Simulation summary

Q: What does r²SCAN give for a Pd_Lu center in fergusonite lutetium niobate [C2/c, no. 15] (substituted fraction x = 1/4)?
A: The net spin magnetisation per cell is 1 μB and the maximum spin magnetic moment on a single atom is 0.609 μB.

Q: What does r²SCAN give for a H_i^0 center in Ga2Hf8C3N3 [P-3m1, no. 164] (48 atoms/cell)?
A: The DOS near EF (about ±0.4 eV) is 0.222 states/eV per atom.

Task: estimate the r²SCAN result for a Ga_Si center in wadsleyite-type zinc silicate (substituted fraction x = 1/4).
Answer: ΔE_sub 4.35 eV

Q: What does GGA-PBEsol give for GaFe [R-3m, no. 166]?
A: The lattice constant a is 12.24 angstrom and the cell length c is 7.569 angstrom.
Experimentally, GaFe (R-3m) has a = 12.437, c = 7.764 Å (diffraction).

Task: estimate the MACE-MPA-0 (machine-learned potential) result for AgP3O8 [C2/m].
Answer: enthalpy of formation -1.90 eV atom⁻¹

Task: estimate the LDA result for a (11-20)-oriented MgCa2O3 surface [P-3m1, no. 164] (4.9 Å thin film) (remark: doubtful: it includes the strain energy of another functional's geometry).
Answer: surface energy 2.08 J/m^2

Task: estimate the LDA result for a Rh_Co center in cobalt distannide [I4/mcm, no. 140] (substituted fraction x = 1/8) (remark: doubtful: it includes the strain energy of another functional's geometry).
Answer: ΔE_sub -0.81 eV

Q: What does HISS give for a (0 1 0)-oriented SnCu2Ca2 surface [C2/c, no. 15] (5.6 Å thin film)?
A: The work function Φ is 2.68 eV.

Q: What does r²SCAN give for a (1 0 0)-oriented Pd8Te surface [I4/mmm, no. 139] (8.3 Å thin film)?
A: The DOS near EF (about ±0.2 eV) is 1.122 states/eV per atom.

Task: estimate the HSE06 result for a (0 1 0)-oriented Al2In2AsSb3 surface [P1, no. 1] (6.6 Å thin film).
Answer: calculated smallest valence-to-conduction band gap at the same k-point 0.859 eV

Q: What does HISS give for SiGe [P21/m]?
A: The calculated smallest valence-to-conduction band gap at the same k-point is 1.368 eV.

Q: What does SevenNet-l3i5 (machine-learned potential) give for Lu substituting for Mg in chalcopyrite MgSiAs2 [I-42d] (1 in 16)?
A: The ΔE_sub is -0.33 eV.

Q: What does SCAN+rVV10 give for full-Heusler Co2MnGe?
A: The DOS near EF (about ±0.4 eV) is 0.364 states/eV per atom, the spin polarization near EF is 68.12 % and the maximum spin magnetic moment on a single atom is 3.188 μB.
As measured, it has an ordered moment of 3.25 μB (for Mn, XMCD).

Task: estimate the GGA-PBEsol result for stishovite (silicon dioxide).
Answer: lattice constant a 4.194 angstrom, cell length c 2.683 angstrom, calculated density 4.228 g cm⁻³, average nearest-neighbor distance ⟨dNN⟩ 1.768 angstrom and average distance from Si to its 6 nearest neighbors 1.783 angstrom
When it is measured, a = 4.179, c = 2.665 Å (stishovite, 298 K, X-ray diffraction) and the density is 4.3 g/cm³ (stishovite).

Task: estimate the HSE06 result for a (1 1 0)-oriented lanthanum niobate surface [Cmc21, no. 36] (7.6 Å thin film).
Answer: average nearest-neighbor distance ⟨dNN⟩ 1.966 angstrom, slab thickness d between the centres of the outermost atoms 7.069 angstrom and minimum atomic pair distance r_min 1.789 angstrom

Q: What does r²SCAN give for AgIn7 [P-6m2, no. 187]?
A: The cell volume per atom is 25.1 Å³ per atom.

Task: estimate the HSE06 result for a Ru_V center (site 1 of 3) in pentavanadium octasulfide [C2/m, no. 12] (substituted fraction x = 1/10).
Answer: DOS near EF (about ±0.4 eV) 0.111 states/eV per atom, spin polarization near EF -6.31 %, net spin magnetisation per cell 9.004 μB and maximum spin magnetic moment on a single atom 1.742 μB

Task: estimate the GGA-PBEsol result for an As_Mn center in PtMn3 [Pm-3m, no. 221] (substituted fraction x = 1/24) (remark: doubtful).
Answer: DOS near EF (about ±0.4 eV) 0.787 states/eV per atom, spin polarization near EF -9.77 % and maximum spin magnetic moment on a single atom 2.896 μB

Task: estimate the MACE-MPA-0 (machine-learned potential) result for Rh2FeGe [I4/mmm, no. 139].
Answer: enthalpy of formation -0.32 eV atom⁻¹

Task: estimate the optPBE-vdW result for a neutral Mo vacancy in MoPd2 [I4/mmm] (27-atom cell, Pd-rich) (remark: doubtful: it includes the strain energy of another functional's geometry).
Answer: formation energy 1.21 eV

Task: estimate the r²SCAN result for a (10-10)-oriented RhKSe2 surface [P-3m1, no. 164] (13.2 Å thin film).
Answer: IP 3.97 eV

Task: estimate the HSE06 result for a (1 1 0)-oriented W3Ta4Ti4 surface [C2/m, no. 12] (8.9 Å thin film) (remark: doubtful: it includes the strain energy of another functional's geometry).
Answer: surface energy 2.80 J/m^2

Task: estimate the GGA-PBEsol result for a (0 0 1)-oriented AuY5Te4 surface [I4/m, no. 87] (6.1 Å thin film).
Answer: surface energy 0.54 J/m^2

Task: estimate the r²SCAN result for Hg4BeSe3S2 [Imm2, no. 44].
Answer: calculated band gap Eg 0.00 eV